First-principles data

Compound; Space group; Functional; Remark; Volume per atom [Å^3/atom]; experimental value
Cu2CaSr3Sb2; #115; DFT (PBEsol); -; 27.8; -
CaSr2O3; #164; rigid-ion Morse (force field); -; 15.8; -
SnHf4Ge; #124; r2SCAN meta-GGA; -; 20.6; -
SnZr3O8; #71; HSE06 hybrid DFT; -; 12.6; -
FeZrSb; #186; MACE-MPA-0 (machine-learned potential); -; 18.4; -
Ni3PtFe3Mn; #8; r2SCAN meta-GGA; "not the ground state; doubtful"; 12.3; -
Au2CaGe2; #69; PET-OMat-S (machine-learned potential); -; 21.2; Au2CaGe2 (I4/mmm): volume = 20.08 Å³/atom (diffraction)
NbSiC2; #31; PET-OMat-S (machine-learned potential); -; 12.3; -
ZnLiNaTe2; #156; DFT (PBEsol); -; 25.6; -
half-Heusler NiTiGe; -; DFT-LDA; -; 14.3; -
BePb3S4; P-43m; DFT (PBEsol); -; 28.0; -
ZnLa2Ca; #99; PET-MAD-S 1.6 (machine-learned potential); -; 31.7; -
Bi3Pd8P; #8; r2SCAN meta-GGA; -; 18.1; -
Au3La3AsP2H3; #146; PET-OMat-S+D3(BJ) (machine-learned potential); -; 17.5; -
AlHf3P; #63; HSEsol; -; 19.4; -
W2S3Se; #10; optB88-vdW; -; 19.2; -
Cu4Ag3InCo2; #38; r2SCAN meta-GGA; -; 14.2; -
Ni5V4; #139; PET-OMat-S (machine-learned potential); -; 11.8; -
NaCu4S4; P-3m1; DFT (PBEsol); -; 16.4; -
RhZn2Ga; P63/mmc; PET-MAD-S 1.6 (machine-learned potential); -; 15.1; -
Ni3Ru5; #156; r2SCAN meta-GGA; -; 12.6; -
BaCa2Ti3F18; Immm; DFT (PBEsol); -; 18.9; -
NaICl2; #194; DFT (PBEsol); -; 31.9; -
AlNi5As; #123; DFT (PBEsol); -; 11.7; -